Computed values

formula	space group	system	method	remark	result	expt.
Ta2RhAu	P4/mmm	-	PET-OMat-S (machine-learned potential)	-	volume 17 Å^3/atom	-
Cu₂HgSiS₄	I4̄2m, no. 121	-	GW (G0W0 from r2SCAN)	-	calculated band gap 1.1 eV	-
TiPd₄	I4/m, no. 87	cell parameters taken from CrPd₄	HSE06 hybrid DFT	without LO-TO splitting	maximum zone-center phonon frequency (no LO-TO splitting) 191 1/cm	-
Ba₂SnO₄	Pbam, no. 55	-	rigid-ion Morse (force field)	doubtful: it relaxed to a cell whose proportions differ from the given one's by over 8%	K0 87 GPa	-
Al₅B₂P₂As₅	R3m, no. 160	-	SCAN0	-	calculated band gap 1.9 eV	-
NbV₃Fe₄Sb₄	P4̄3m, no. 215	-	GW (G0W0 from PBEsol)	-	calculated band gap 0.4 eV	-
Ti3S4Se2	P3m1	on the lattice of Hf3S4Se2	HSE06+D3(BJ)	-	calculated Eg (direct) 0.711 eV	-
MgY₂ZrN₄	I4̄2m, no. 121	-	r2SCAN+D3(BJ)-ATM	-	enthalpy of formation -1.6 eV/atom	-
PdFeOTe	P4/nmm	-1% uniaxial strain along [110]	r2SCAN meta-GGA	doubtful: it relaxed to a cell whose proportions differ from the given one's by over 8%; without LO-TO splitting	maximum zone-center phonon frequency (no LO-TO splitting) 545 1/cm	-
NiGaAl	F4̄3m, no. 216	-	r2SCAN meta-GGA	-	softest optical mode frequency at q = 0 (negative if unstable) 209.3 1/cm; electron-phonon interaction constant lambda 0.376; electronic mean free path ℓ at 300 K 12.43 nm	-
SrZrN₂	R3̄m, no. 166	(0001) plane strained biaxially by +2.4%	r2SCAN0	-	calculated Eg (direct) 2.637 eV	-
NaMg2AlS4	I-42m	-	LMBJ	-	calculated Eg (direct) 5.132 eV	-
ScZr₂N₃	P3̄m1, no. 164	-	DFT (PBEsol)	-	K0 249 GPa	-
Ca₂Pd₃In	R3̄m, no. 166	-	optB88-vdW	-	volume 21 Å^3/atom	-
211 MAX phase Ta₂AlC	-	(101̄0) plane strained biaxially by -1.2%	DFT (PBEsol)	-	volume 14 Å^3/atom	-
SrZnSb	C2/m, no. 12	-	DD-PBE0	-	calculated Eg (direct) 0.818 eV	-
full-Heusler HfNi₂Sn	Fm3̄m, no. 225	-	HISS	-	calculated band gap 0.0 eV	band gap = 0 eV (Heusler, a metal, no gap)
WN	Pnma, no. 62	-	TPSS	-	volume 10 Å^3/atom	WN (P-6m2): volume = 10.23 Å³/atom (diffraction)
BaGa₄Ge₃	P4/mmm, no. 123	-	HSE06 hybrid DFT	-	volume 22 Å^3/atom	-
Ta2NbS6	Cm	-	DFT-LDA	-	enthalpy of formation -1.2 eV/atom	-
NaAlTe₂	P4̄m2, no. 115	-	PBEsol+D3(BJ)	without LO-TO splitting	maximum zone-center phonon frequency (no LO-TO splitting) 378 1/cm	-
Ta2WSnSe8	P3m1	-	HSE06 hybrid DFT	doubtful: it includes the strain energy of another functional's geometry	enthalpy of formation -0.6 eV/atom	-
ZrRhCuSi₂	I4̄m2, no. 119	-	PET-OMat-S (machine-learned potential)	-	elastic stiffness constant C44 72.92 GPa; Voigt-Reuss-Hill Poisson ratio ν_VRH 0.331; longitudinal acoustic velocity (polycrystalline average) 5.937 km/s; polycrystalline transverse sound velocity 2.981 km/s; Debye temperature ΘD from the average sound velocity 404.0 K	-
CaF2-type NiSi₂	-	+3% uniaxial deformation along [110]	r2SCAN meta-GGA	-	ρ_calc 4.839 g/cm^3; average distance from each atom to its closest neighbor 2.327 angstrom; shortest bond length from Si to its first coordination sphere 2.327 angstrom; longest Si–neighbour distance in the first coordination sphere 2.353 angstrom; average Poisson strain -1.007 %	unstrained NiSi2 (Fm-3m): density = 4.83 g/cm³